With BEEF-vdW, we obtain for AsC2GaMn4 (P-6m2) (no spin) a computed band gap of 0.00 eV.

Calculations on NaIn2GaI4 (P2/m) with DFT (LDA) yield a computed band gap of 0.76 eV.

With hybrid DFT (HSE06), we obtain for B12Nb (Fm-3m) a computed band gap of 0.00 eV.

Calculations on Al3NbRu2 (P4/mmm) (+2.25% shear strain between [001] and [100]) with DFT (LDA) yield a computed band gap of 0.00 eV.

With DD-RSH-CAM, we obtain for As5Ga6P (C2) a computed band gap of 1.57 eV.

Calculations on I6NaTa (C2/m) with r2SCANh yield a computed band gap of 1.80 eV.

With DFT (PBEsol), we obtain for H6Rb3Ru (Fm-3m) (at 3 GPa) a computed band gap of 0.00 eV.

Calculations on hexagonal LiO (P63/mmc) (-1.5% biaxial strain in the (10-10) plane) with GW (G0W0@HSE06) yield a computed band gap of 6.83 eV. Measurements on unstrained LiO (P63/mmc) find an optical gap of 3.0 eV (powder, 295 K, UV/Vis diffuse reflectance).